| crystal | space group | system | method | result | experiment |
|---|---|---|---|---|---|
| tetragonal InMo4O6 | P4/mbm, tetragonal | - | r2SCAN+U | formation enthalpy -1.47 eV per atom | - |
| NaSb2Te4 | R-3m | - | r2SCAN+rVV10 | shear elastic modulus 14 GPa; E 37 GPa | - |
| monoclinic Mn3Al2B2 | P2/m, monoclinic | (10-1) slab | r²SCAN | work function 4.19 eV | - |
| rhombohedral MgPd5 | R32, rhombohedral | - | r²SCAN | λ⟨ω²⟩ (r2SCAN) 81 meV²; ω_log (r2SCAN) 13.4 meV; thermodynamic critical field μ₀H_c(T = 0 K) 0 mT | - |
| tetragonal Zn4TeSe2S | I-42m, tetragonal | - | full matrix elements in PBEsol, on HSE06's bands | μ_n computed using full matrix elements 730 cm²/Vs | - |
| rhombohedral Sc3Rh4Al | R-3m, rhombohedral | - | r²SCAN | r2SCAN electron-phonon resistivity at room temperature in the lowest-resistivity direction, including any SOC correction 10.85 uOhm cm | - |
| CrVO4-III | - | - | HSE | calculated energy band gap 3.73 eV | optical gap = 2.62 eV (from a Tauc plot for direct transitions, at room temperature, by optical absorption, on a pressed polycrystalline pellet) |
| orthorhombic Li6BaPt6 | Immm, orthorhombic | - | r²SCAN | formation enthalpy -0.68 eV per atom | - |
| tetragonal ZrTa2N | P4/nmm, tetragonal | - | Ziman's formula (on r2SCAN's electron-phonon coupling, with PBEsol's spin-orbit correction) | phonon-limited TCR at room temperature (r2SCAN, including any SOC correction) 0.372 % per K | - |
| Na2ZnGeO4 | Pc | - | r2SCAN, of the electrons alone, at long wavelengths | optical anisotropy Δn 0.025; refractive index 1.696 | - |
| tetragonal Ga4GeAs2Te | I-42m, tetragonal | - | HSE | calculated lowest direct bandgap 1.00 eV | - |
| rhombohedral SrCa2V2O8 | R-3, rhombohedral | - | r2SCAN+U | magnetization M 0.00 Bohr magnetons per atom | - |
| cubic HfPdCuIn | F-43m, cubic | - | GGA-PBEsol | formation enthalpy -0.47 eV per atom | - |
| orthorhombic ZnGeN2 | Pna2_1, orthorhombic | - | r²SCAN | electronic contribution to the dielectric constant from r2SCAN 5.52 | - |
| ZnSe | - | temperature: 300 | Boltzmann equation in r2SCAN | average κ_L (r2SCAN, 300 K) 19.7 W/m-K; lattice thermal conductivity along the least conductive direction at room temperature (BTE, r2SCAN) 19.66 W/m-K; κ_L anisotropy (max/min) at room temperature from the r²SCAN phonon BTE 1.00; r2SCAN BTE mode-averaged phonon linewidth normalized by frequency at room temperature 0.96 %; fraction of the phonon thermal conductivity carried by interband tunneling at room temperature (r2SCAN BTE) 0.89 % | thermal conductivity = 19 W/(m K) (300 K) |
| monoclinic Zr4Co2In5 | P2/m, monoclinic | - | r2SCAN, with independent particles | k (film, λ = 365 nm) 3.05; real part of the film's complex refractive index at 365 nm 2.87 | - |